{"formula": "CrFeIr2", "sg": "Pmmm", "xc": "DFT (r2SCAN)", "unit cell dimension a [angstrom]": 2.789, "cell parameter along the b axis [angstrom]": 3.467, "lattice parameter c [angstrom]": 5.604, "mass per unit volume [g/cc]": 15.09, "mean nearest-neighbour distance [angstrom]": 2.629}
{"formula": "Co3Fe3MnPt", "sg": "P4mm", "xc": "DFT (PBEsol)", "remark": "not the ground state", "unit cell dimension a [angstrom]": 3.573, "lattice parameter c [angstrom]": 7.280, "mass per unit volume [g/cc]": 10.62, "mean nearest-neighbour distance [angstrom]": 2.465}
{"formula": "BCU", "sg": "Cmcm", "case": "+2.4% biaxial strain in the (001) plane", "measured": "BCU (Cmcm): a = 3.59, b = 11.978, c = 3.347 Å (X-ray diffraction, on the paper's own axes)", "xc": "DFT (r2SCAN)", "unit cell dimension a [angstrom]": 3.706, "cell parameter along the b axis [angstrom]": 12.20, "lattice parameter c [angstrom]": 3.228, "mass per unit volume [g/cc]": 11.87, "mean nearest-neighbour distance [angstrom]": 1.860, "d_min(B–first shell) [angstrom]": 1.592}
{"formula": "CrCu2GeSe4", "sg": "I-42m", "case": "+3% biaxial strain in the (001) plane", "xc": "DFT (PBEsol)", "unit cell dimension a [angstrom]": 5.819, "lattice parameter c [angstrom]": 10.34, "mass per unit volume [g/cc]": 5.385, "mean nearest-neighbour distance [angstrom]": 2.415, "d_min(Se–first shell) [angstrom]": 2.401, "maximum first-shell Se–neighbour separation r_max [angstrom]": 2.490}